Formula; Symmetry; System; Method; Remark; Result; measured
VGaO3; Cmcm, orthorhombic; (1 1 0) face, d_slab = 9.0 Å; LDA+U; not the ground state; electron affinity χ 4.73 eV; -
V9Ir; C2/m, monoclinic; (0 1 0) face, d_slab = 4.2 Å; DFT-r2SCAN; -; calculated band gap E_g 0.00 eV; -
MgScNi4; F-43m, cubic; zinc substitutional on nickel (Zn_{Ni}), 1 in every 16 substituted; MS0; doubtful: it includes the strain energy of another functional's geometry; substitution energy 0.04 eV; -
CuAgIn2Sn2Se8; Imm2, orthorhombic; -; DFT-HSE06; -; calculated band gap E_g 0.69 eV; -
CaRu2S5O; Cm; -; SOGGA; -; electronic density of states near the Fermi level (within about 0.4 eV) 0.447 states/eV per atom; -
La3Au2Ag3; P-62m, hexagonal; -; PET-MAD-S 1.6 (machine-learned potential); -; "C44 23.54 GPa; Poisson's ratio ν_H in the Hill approximation 0.347; v_L (polycrystal) 3.089 km/s; transverse wave speed c_T in a polycrystalline solid 1.493 km/s; Debye temperature (elastic) 169.5 K"; -
Ti3Au2In; P4/mmm; neutral In interstitial, 24-atom cell, from the pure elements; AM05; doubtful: it includes the strain energy of another functional's geometry; E_f 3.45 eV; -
Ru4GeSi3; P4/mmm, tetragonal; (1 1 0) face, d_slab = 10.4 Å; DFT-PBEsol; -; electronic density of states near the Fermi level (within about 0.2 eV) 0.378 states/eV per atom; -
PbO2; Pnma; -; HSE12s; -; electronic density of states near the Fermi level (within about 0.4 eV) 0.023 states/eV per atom; -
Pd8AgZn2; -; (010) film, ca. 10 Å thick, in the ordered crystal's own setting, outermost Pd sites occupied by Au; DFT-PBEsol; -; "average nearest-neighbor distance ⟨d_NN⟩ 2.591 angstrom; out-of-plane distance between the outermost atoms 9.467 angstrom; minimum distance d_min from a substitution site to any atom in the rest of the slab 2.545 angstrom"; -
BaIr2As2; I4/mmm; -; MS-PBEl; doubtful: it includes the strain energy of another functional's geometry; ΔH_f -0.65 eV/atom; -
GaAl2As2Sb; Imm2, orthorhombic; -; HSE12s; -; calculated E_g (direct) 1.666 eV; -
CsCl-type TiRu; -; lead substitutional on ruthenium (Pb_{Ru}), 12.5% Pb doping; MS-PBEl; -; electronic density of states near the Fermi level (within about 0.4 eV) 0.659 states/eV per atom; -
La3AlO; Cmcm, orthorhombic; -; DFT-PBEsol; -; bulk modulus 61 GPa; -
Ir2PdSi2; P4/mbm; -; DFT-PBEsol; -; bulk modulus 260 GPa; -
Ta3NbC; C2/m, monoclinic; (1 1 0) face, d_slab = 9.4 Å; r2SCAN+SOC; -; electronic density of states near the Fermi level (within about 0.2 eV) 0.826 states/eV per atom; -
Ga4P2SbAs; Pm, monoclinic; -; MACE-MPA-0 (machine-learned potential); -; "shear modulus (VRH average) 36.32 GPa; isotropic Young's modulus in the Voigt–Reuss–Hill (VRH) scheme 92.54 GPa; maximum phonon frequency at Γ (simulation cell) 344.1 cm-1; ΔE_mix vs. Pmc21 Ga2PSb and Pmc21 Ga2PAs 15.29 meV atom⁻¹; Poisson's ratio ν_H in the Hill approximation 0.274; Vickers hardness H_V from an empirical formula 5.484 GPa"; -
Pt9Ag2Au4; P-1, triclinic; -; PET-OMAD-S (machine-learned potential); -; bulk modulus 215 GPa; -
bct elemental tin; I4/mmm, tetragonal; (1 0 1) face, d_slab = 10.3 Å; DFT-HSE06; doubtful: it includes the strain energy of another functional's geometry; surface energy σ 0.38 J/m2; Sn (I41/amd): mean surface energy = 0.685 J/m² (at the melting point)
MnFe3Ni2; P4mm, tetragonal; (1 1 0) face, d_slab = 4.0 Å; DFT-PBEsol; -; surface energy σ 2.33 J/m2; -
BaCaIr2N2; P-4m2, tetragonal; neutral vacancy on the barium sublattice (V_{Ba}), 24 atoms/cell; DFT-r2SCAN; doubtful; electronic density of states near the Fermi level (within about 0.4 eV) 0.436 states/eV per atom; -
Fr4TlF5; I4; O substituting for F (5-fold site), 1 in 15; r2SCAN+rVV10; -; "total spin magnetic moment of the cell 1 Bohr magnetons; largest single-site spin moment (m_max) 0.489 Bohr magnetons"; -
MgHg3S3Se; R3m, rhombohedral; (11-20) face, d_slab = 4.2 Å; HISS+SOC; -; IP 6.53 eV; -
AlICl6; P21, monoclinic; tellurium substitutional on chlorine (Te_{Cl}) (site 6 of 6), 1 in every 24 substituted; mTASK; -; "total spin magnetic moment of the cell 1.003 Bohr magnetons; largest single-site spin moment (m_max) 0.576 Bohr magnetons"; -
HfSi2 (hafnium disilicide); P6222, hexagonal; (0001) face, d_slab = 11.3 Å; r2SCAN+D3(BJ)-ATM; doubtful; electronic density of states near the Fermi level (within about 0.2 eV) 0.362 states/eV per atom; -
Ru2Si; Pnma, orthorhombic; lithium substitutional on silicon (Li_{Si}), 1 in every 8 substituted; DFT-PBEsol; -; substitution energy 2.74 eV; -
MgPb7Se8; C2/m; -; DFT-PBEsol; -; ΔH_f -0.61 eV/atom; -
In4Al2P3As3; R3; neutral P-on-As antisite (site 2 of 3), 24-atom cell, from the pure elements; AM05+SOC; doubtful: it includes the strain energy of another functional's geometry; E_f -0.11 eV; -
Sc3Zr; P-6m2; -; DFT-HSE06; doubtful: it includes the strain energy of another functional's geometry; ΔH_f 0.00 eV/atom; -
Pb2SSe; I41/amd, tetragonal; (1 1 0) face, d_slab = 4.2 Å; DFT-HSE06; -; calculated E_g (direct) 2.439 eV; bulk PbS0.5Se0.5 (alloy, Fm-3m): band gap = 0.33 eV (300 K)
ScPd6Ga2; C2/m; -; rev-vdW-DF2; -; electronic density of states near the Fermi level (within about 0.2 eV) 0.416 states/eV per atom; -
HfVO4; -; (001) film, film thickness ca. 10 Å, Miller indices {110} in the underlying tetragonal lattice, Se substitution at the outermost O positions; DFT-r2SCAN; doubtful: the k-mesh, or the interpolation on it, may be too coarse; net magnetic moment μ 0.23 Bohr magnetons per atom; -